Simulation summary

| compound | symmetry | system | theory | remark | workfunction [eV] | observed |
|---|---|---|---|---|---|---|
| PdAu₂In₆ (0 0 1) | Immm, no. 71 | film 13.7 angstroms in thickness | GGA-PBEsol | - | 4.37 | - |
| Mn₂Pd₃Au₆ (0 0 1) | C2/m, no. 12 | film 9.8 angstroms in thickness | r²SCAN | - | 4.86 | - |
| TaMoN (112̄0) | R3m, no. 160 | film 7.4 angstroms in thickness | HSE | - | 3.75 | - |
| Hf₆In₂S (1 1 1) | Fm3̄m, no. 225 | film 21.0 angstroms in thickness | LDA | - | 4.24 | - |
| Ag₃Cu₂Al₃ (112̄0) | R3m, no. 160 | film 7.1 angstroms in thickness | LDA | - | 4.41 | - |
| HfTiCu (1 0 0) | P4/nmm, no. 129 | film 7.6 angstroms in thickness | v2-sregTM | - | 3.61 | - |
| PtPd₃ (112̄0) | P6̄m2, no. 187 | film 8.2 angstroms in thickness | optB88-vdW | - | 5.05 | - |
| MgV₂Ir₃ (1 1 0) | P4/mmm, no. 123 | film 9.9 angstroms in thickness | r²SCAN | - | 4.70 | - |
| Y₃ScAg₂ (1 0 1) | P4/mmm, no. 123 | film 13.6 angstroms in thickness | HSEsol | - | 3.45 | - |
| Ba₂MnO₄ (1 0 0) | I4/mmm, no. 139 | film 9.8 angstroms in thickness | r²SCAN | not the ground state | 3.52 | - |
| 1T-tantalum disulfide | P3̄m1, no. 164 | 2D form, 2-layer slab | rev-vdW-DF2 | - | 5.30 | TaS2 (P-3m1): work function 5.2 eV |
| RhSn4 | Ccce | (110) surface, 11.1 Å film | GGA-PBEsol | - | 4.23 | - |
| RuPdGa2 | P4/mmm | (110) surface, 4.3 Å film | LDA | - | 4.93 | - |
| ZrPdSn | Pnma | (010) surface, 4.5 Å film | r²SCAN | - | 4.45 | - |
| niobium disulfide | R3m, no. 160 | 2D form, 4-layer slab | rVV10 | - | 5.49 | - |
| ZrNbTe₄ | C2/m, no. 12 | 2D form, 1 layer thick | LDA | - | 4.90 | - |
| Ag₄Al₅ (0 1 0) | P1̄, no. 2 | film 8.5 angstroms in thickness | HSEsol | - | 4.22 | - |
| Ag₄Al₃ (0 1 0) | Cm, no. 8 | film 7.4 angstroms in thickness | GGA-PBEsol | - | 4.20 | - |
| B₂PSb (112̄0) | R3m, no. 160 | film 5.2 angstroms in thickness | LDA | doubtful | 5.48 | - |
| Y₃NiIn₂Ga₃ (101̄0) | P6̄2m, no. 189 | film 18.4 angstroms in thickness | HISS | - | 3.66 | - |
| ordered TiIn₀.₅Al₀.₅ (1 1 0) | P4/mmm, no. 123 | film 4.1 angstroms in thickness | GGA-PBEsol | - | 4.10 | - |
| Au₂Ag₃ | - | (0001)-oriented film, ~12 Å thick ({111} of the parent cubic lattice), outermost Ag replaced by Li | GGA-PBEsol | doubtful | 3.55 | - |
| LaZr₂Ga₂ (1 0 0) | I4/mmm, no. 139 | film 4.3 angstroms in thickness | r²SCAN | - | 3.23 | - |
| Mg₅Rh₄Pd (1 1 0) | P4/mmm, no. 123 | film 4.4 angstroms in thickness | GGA-PBEsol | - | 3.72 | - |